DFT results

Zn<sub>5</sub>Ta [P-62m] / HSE06 / formation energy 0.19 eV/atom
K2InBiI6 [R-3] / HSE06 / theoretical smallest direct gap 1.630 eV
LaNi2P2 [I4/mmm] / r²SCAN+SOC / volume 15.4 Å³/atom [measured: volume = 15.47 Å³/atom (diffraction)]
NbPt2 [Immm], +3% uniaxial strain along [010] / optB88-vdW (remark: without LO-TO splitting) / highest zone-center phonon 177 cm-1
InBaSiH [P3m1] / PBEsol+SOC / theoretical band gap 0.47 eV
full-Heusler AlCo<sub>2</sub>Mn / r2SCAN / magnetic moment 1.04 μB/atom [measured: saturation moment per atom = 1.01 μB (L2_1 Heusler)]
Nb4S3Se5 [P3m1] / HISS / density of states within about 0.4 eV of the Fermi level 0.602 states/eV per atom
BiLuSrBaO<sub>6</sub> [F-43m] / SevenNet-l3i5+D3(BJ) (machine-learned potential) / formation energy -2.54 eV/atom
NiRh<sub>3</sub>La<sub>2</sub> [R-3m] / r2SCAN / resistivity from phonons at 300 K (in the basal plane) 30.15 μΩ cm / resistivity from phonons at 300 K (along c) 35.14 μΩ cm / electron-phonon coupling constant λ 0.274 / electrons' mean free path at 300 K 5.998 nm
SnAu<sub>2</sub>Ag<sub>2</sub> [Cm] / vdW-DF-cx (remark: doubtful: it includes the strain energy of another functional's geometry) / energy of mixing from Ag4Sn and Au4Sn in the I4/m structure -34.77 meV/atom
HgCd<sub>3</sub>Zn<sub>2</sub>O<sub>6</sub> [P1] / MACE-MPA-0+D3(BJ) (machine-learned potential) / volume 15.1 Å³/atom
Cd<sub>2</sub>Pb<sub>4</sub>Se<sub>5</sub>Te [P-3m1] / LDA (remark: doubtful: it includes the strain energy of another functional's geometry) / formation energy -0.46 eV/atom
SiGe [P-4m2] / r2SCAN / formation energy 0.01 eV/atom
Hg<sub>2</sub>Mg<sub>2</sub>STe<sub>3</sub> [Pmm2] / PBEsol0+SOC / lowest optical phonon at the zone centre (negative if imaginary) 23.23 cm⁻¹
SnGeSi8 [R3m] / r2SCAN / lowest optical phonon at the zone centre (negative if imaginary) 55.08 cm⁻¹ / mean lattice thermal conductivity at 300 K 48.41 W/(m K) / lattice thermal conductivity across the c axis at 300 K 60.95 W/(m K) / lattice thermal conductivity along the c axis at 300 K 23.32 W/(m K) / mean lattice thermal conductivity at 300 K with a single isotope of each element 54.61 W/(m K)
TaHfWMo [F-43m] / SCAN / density of states within about 0.2 eV of the Fermi level 1.147 states/eV per atom / mean Fermi velocity 5.485 10⁵ m/s